Simulation summary

Calculations on Li₈CeO₆ (R3̄) with HSE yield a net magnetic moment μ of 0.00 μB/atom. Calculations on monocalcium arsenate (CaH₄As₂O₈) (P1̄) with r²SCAN+rVV10 yield an enthalpy of formation of -1.60 eV/atom. With r²SCAN, we obtain for TaMo2O6 (P42/mnm) a net magnetic moment μ of 0.00 μB/atom. With anisotropic Eliashberg theory in PBEsol, we obtain for V₃Mo₃Si₂ (R32) a T_c (aniso. Eliashberg) of 0.1 K. With HSE, we obtain for Mn₂VO₅ (C2/c) a calculated band-gap energy of 1.55 eV. Calculations on BiCuP₂Te₆ (R3̄) with r²SCAN+rVV10 yield a volume per atom of 30.7 Å³/atom. Calculations on TlZnGaO₄ (R3m) with r²SCAN yield a calculated density of 7.83 g/cc, an energy relative to competing phases of 41 meV atom⁻¹ and a cohesion energy of 4.02 eV/atom. With r²SCAN0, we obtain for LiDyO2 (Pnma) a volume per atom of 12.2 Å³/atom. In experiments on LiDyO2 (P21/c), the volume is 13.18 Å³/atom (diffraction).